First-principles data

| Compound | Symmetry | System | Method | Remark | Result | lab value |
|---|---|---|---|---|---|---|
| Cu4NH | P-43m | - | PET-OMat-S (machine-learned potential) | - | lowest optical phonon at the zone centre (negative if imaginary) 55.84 cm⁻¹ | - |
| Pt5Mo | Cm | (001) biaxial strain, ε = +1% | DFT-PBE | - | density of states within about 0.2 eV of the Fermi level 0.951 states/eV per atom | - |
| MnRu2Ge | Fm-3m | - | DFT-PBE | not the ground state | density of states within about 0.2 eV of the Fermi level 0.604 states/eV per atom; mean Fermi velocity 3.103 10⁵ m/s; spin polarisation near the Fermi level 92.91 %; largest spin moment on one atom 3.244 μB | ordered moment 3.8 μB (for Mn, neutron diffraction) |
| HfSi2N4 | R3m | lattice fixed to that of GeSi2N4 | DFT (LDA) | - | mean electron effective mass 0.45 m_e | - |
| 2H-lead(II) iodide | - | (0001) biaxial strain, ε = -1.2% | MS2 | - | mean electron effective mass 0.34 m_e | - |
| Hg3S2Se | I-4m2 | - | DFT (LDA) | doubtful | elastic constant C44 22.37 GPa; Poisson's ratio (Hill average) 0.392; longitudinal speed of sound in a polycrystal 3.200 km/s; transverse speed of sound in a polycrystal 1.349 km/s; elastic Debye temperature 153.5 K | - |
| Hf2SrBaO6 | Cmmm | uniaxial strain ∥ [100]: -0.75% | DFT-PBEsol | - | lattice constant a 8.148 Å; lattice constant b 8.260 Å; lattice constant c 4.157 Å; density 8.048 g/cm³; mean distance to the nearest neighbour 2.201 Å; shortest distance from Ba to its first shell of neighbours 2.757 Å | - |
| LiAgCl2 | Pmn21 | - | DFT-PBEsol | - | bulk modulus 27 GPa | - |
| SnPBr | P3m1 | lattice fixed to that of SnAsBr | DFT (LDA) | - | lowest optical phonon at the zone centre (negative if imaginary) 41.77 cm⁻¹ | - |
| Ge3C | C2/m | - | DFT (r2SCAN) | - | lowest optical phonon at the zone centre (negative if imaginary) 105.2 cm⁻¹ | - |
| SnGe3 | P-3m1 | (0001) biaxial strain, ε = +4.5% | DFT-PBE | - | volume 29 Å³/atom | - |
| AlGa2YN4 | Pm | - | DFT-PBE | - | mean electron effective mass 0.19 m_e | - |